DFT results

DFT-PBEsol run on alpha-manganese sulfate, ferromagnetic order finished: largest local magnetic moment (spin contribution) = 4.520 μB; vs experiment: MnSO4 (Cmcm): ordered moment = 4.8 μB (for Mn, at 4.2 K, by neutron diffraction, on a polycrystal)
DFT-HSE06 run on VSn3S7Se (P3m1), +2% (0001) biaxial strain finished: largest local magnetic moment (spin contribution) = 1.268 μB
DFT-PBE run on Ir3O4 (Fd-3m) finished: electronic DOS in a window of about ±0.4 eV centered on the Fermi energy = 0.486 states/eV per atom, largest local magnetic moment (spin contribution) = 1.535 μB
rVV10 run on B2NP (P-6m2) finished: incompressibility = 87 GPa